Calculations on C12H6N2O2S2 [P21/c] (at 4 GPa) with r²SCAN+D3(BJ) yield a volume per atom of 9.6 Å3/atom. Experiment gives C12H6N2O2S2 (P21/c) at ambient pressure a volume of 11.47 Å³/atom (171 K, diffraction). With DFT-r2SCAN, we obtain for Mo2NiCuAl6 [Amm2] a volume per atom of 14.0 Å3/atom. Calculations on MnCo2Pt4Ni [P2/m] with DFT-PBEsol yield a volume per atom of 13.1 Å3/atom. Calculations on NiAl [P2_13] with HISS+SOC yield a volume per atom of 11.8 Å3/atom. As measured, NiAl (Pm-3m) has a volume of 11.96 Å³/atom (diffraction).